Al<sub>2</sub>O<sub>3</sub> (R-3c), corundum phase, under uniaxial tensile stress in the [10-11] direction by DFT-r2SCAN (remark: this method missed its lab check) -> ideal tensile strength (ITS, first local maximum in true stress) 31.8 GPa, ratio of theoretical strength to Young's modulus (σ<sub>th</sub>/E) 0.075
MnP-type NiSi (Pnma), axes b < a < c by DFT-r2SCAN -> lattice parameter a 5.111 Å, unit-cell parameter b 3.345 Å, lattice parameter c 5.569 Å [experimental value: a = 5.173, b = 3.338, c = 5.605 Å (diffraction, on the paper's own axes)]